DFT (PBEsol) predicts that AlCdInO4 (R3m) has an energy of formation of -1.93 eV per atom.
DFT (PBEsol) gives KScRu2O6 (Amm2) (lattice parameters set to KScHf2O6 values) a calculated band gap of 0.00 eV.
DFT (PBE) predicts that aluminum antimonide (AlSb) (Pa-3) has a volume of 27.3 Å³ per atom. When AlSb (F-43m) is measured, the volume is 28.86 Å³/atom (diffraction).
LAK predicts that Cd2Cu2S3Se (Cm) has a density of states within about 0.2 eV of the Fermi level of 0.517 states/eV per atom.
DFT (PBE) gives TiSi3O8 (C2/m) (remark: doubtful) a mean electron mass of 2.49 electron masses.
DFT (PBEsol) gives CsKGe2Cl6 (P4/mmm) (on the lattice of CsRbGe2Cl6) a mean distance to the nearest neighbour of 2.803 Å and a mean distance from the K site to its 12 nearest neighbours of 3.637 Å.
HSE06@PBE gives MgCdSSe (R3m) (-1.2% uniaxial strain along [0001]) a calculated band gap of 2.59 eV.
DFT (PBE) gives NaHg4As3 (P4/mmm) a volume of 25.3 Å³ per atom.